Computed values

cubic perovskite BaZrO3 by B3PW91 → theoretical largest energy gap near the Fermi level 5.049 eV, theoretical E_gap (HOMO-LUMO) 5.049 eV [lab value: band gap = 5.0 eV (perovskite, powder, optical spectroscopy)]
hexagonal Sr5Ga5Bi (P-6m2) by SG4 → D(E) averaged from about 0.4 eV below to about 0.4 eV above E_F 0.322 states/eV per atom
monoclinic Cs2CaCd2S4 (C2/m) by r2SCAN+D3(BJ) → ΔE_f -1.47 eV/atom
monoclinic Cu2SnTe3 (Cm), cadmium on the copper site (CdCu), 1 out of 10 by DFT (PBEsol) → D(E) averaged from about 0.4 eV below to about 0.4 eV above E_F 0.333 states/eV per atom